ZrCdO₂Se (P4/mmm) was studied in PBEsol, where its atomic volume equals 18.1 Å3/atom.

Zn₂SSe (P3m1) (-1% biaxial strain parallel to (0001)) was studied in MACE-MPA-0 (machine-learned potential), where its E(ε) − E(0) equals 1.828 meV/atom and its average of the two in-plane principal stresses (tension taken as positive) equals -1.355 GPa.

FeCoSe₂ (P4̄m2) was studied in PBE, where its mean Fermi velocity ⟨v_F⟩ equals 3.465 10⁵ m/s.

Within PBE+U, Zn₂Mn₄K₂O₇ (P4₂/mnm) is found to have a highest spin moment of any atom of 4.510 Bohr magnetons.

A two-dimensional crystal of InBiSe₂Te was studied in LDA (remark: doubtful), where its ionization energy equals 6.20 eV.

Within PBEsol, GeBiTe₂ (C2/m) is found to have an average DOS within approximately ±0.4 eV of the Fermi level of 0.458 states/eV per atom and a relative energy vs. R3̄m ordering of 23.84 meV/atom.

ZnCdO2 (Cm) (+1% biaxial strain in the (010) plane) was studied in PET-OMAD-S (machine-learned potential), where its E(ε) − E(0) equals 1.150 meV/atom and its average of the two in-plane principal stresses (tension taken as positive) equals 1.369 GPa.

Within PBE, ZrHf₄C₂N₃ (Imm2) (-1.5% biaxial strain parallel to (001)) is found to have a length of lattice vector a of 3.203 angstrom, a b-axis length of 4.519 angstrom, a c-axis lattice parameter of 16.39 angstrom, a theoretical density of 12.19 g/cc, a mean distance to the closest neighbouring atom of 2.254 angstrom and a shortest N–neighbor distance in the first coordination shell of 2.246 angstrom.

Within PBEsol, L11 CuNi (R3̄m) (remark: doubtful) is found to have an average DOS within approximately ±0.2 eV of the Fermi level of 0.895 states/eV per atom.

Sn₂LaKO₆ (P4/mmm) was studied in PBEsol, where its atomic volume equals 13.4 Å3/atom.

Within rev-vdW-DF2, MgSnTe₂ (P6̄m2) (remark: doubtful: it includes the strain energy of another functional's geometry) is found to have a ΔH_f of -0.33 eV atom⁻¹.

Within PBE+U, Ba3LaMn2O8 (Amm2) is found to have a length of lattice vector a of 5.696 angstrom, a b-axis length of 5.683 angstrom and a c-axis lattice parameter of 12.91 angstrom.

A two-dimensional crystal of Mo₃WO₁₂ (+1% in-plane biaxial strain) was studied in GLLB-SC, where its calculated smallest direct gap equals 4.117 eV.

Within r2SCAN, Ti₂TaHfO₈ (Pmmm) is found to have a spin polarization ratio near the Fermi energy of 52.77 % and a highest spin moment of any atom of 0.482 Bohr magnetons.

Within PBE, TaSiC₂ (P6₃mc) is found to have an average DOS within approximately ±0.4 eV of the Fermi level of 0.357 states/eV per atom.

Within LDA, GaB₂N₂As (Cm) ((001) in-plane biaxial strain of +2.4%, no out-of-plane cell relaxation) is found to have a mean distance to the closest neighbouring atom of 1.732 angstrom, a shortest N–neighbor distance in the first coordination shell of 1.570 angstrom and a maximum first-shell N–neighbour separation r_max of 1.813 angstrom.

Sc8AlBN10 (R-3m) was studied in LDA (remark: doubtful: it includes the strain energy of another functional's geometry), where its ΔH_f equals -1.91 eV atom⁻¹.

Within PBEsol, FeCo2Si (Fm-3m) (+0.5% biaxial strain in the (001) plane) is found to have a magnetization M of 1.32 μB/atom. In the lab, unstrained FeCo2Si (L2_1 Heusler, Fm-3m) shows a saturation moment per atom of 1.5 μB.

Within MACE-MPA-0 (machine-learned potential), BaCa2PbSe (P4/mmm) (remark: without LO-TO splitting) is found to have an ω_max(Γ) of 214 1/cm.

Within PBE+D3(BJ), InGaSSe (P-6m2) (-3% uniaxial strain along [0001]) is found to have an average lateral strain of 0.431 %.

Al₂Ti₄CN (P3̄m1) (-0.5% [11̄00] uniaxial strain) was studied in PET-OMAD-S (machine-learned potential), where its atomic volume equals 13.2 Å3/atom.

Within rev-vdW-DF2, 2H-MoTe2 (P63/mmc) is found to have a ΔH_f of -0.26 eV atom⁻¹. Experimentally, MoTe2 (P21/m) has a formation enthalpy of -84 kJ/mol (powder, 298.15 K, quoted from O'Hare and Hope).

Within PBE, Ho3Ni11C4 (P6/mmm) is found to have a ΔH_f of -0.15 eV atom⁻¹.

Within LDA, In2Al2PAs3 (R3m) is found to have a direction-averaged hole mass m_h (harmonic mean) of 0.152 mₑ.